trigonal Cd$_2$Sb$_2$Sr (space group P-3m1) / DFT-PBEsol / crystallographic density D$_x$ 6.222 g cm⁻³ / average nearest-neighbor distance 2.960 Å / a-axis length 4.706 Å / unit cell dimension c 7.738 Å / mean distance between the cadmium site and the 4 closest atoms 2.891 Å [expt.: a = 4.709, c = 7.822 Å (diffraction)]
rhombohedral LiN$_3$ (space group R-3m) / DFT (r2SCAN) / crystallographic density D$_x$ 1.884 g cm⁻³ / average nearest-neighbor distance 1.439 Å / a-axis length 3.234 Å / unit cell dimension c 14.30 Å / mean distance between the lithium site and the 6 closest atoms 2.222 Å [expt.: LiN3 (C2/m): density = 1.83 g/cm³ (298 K)]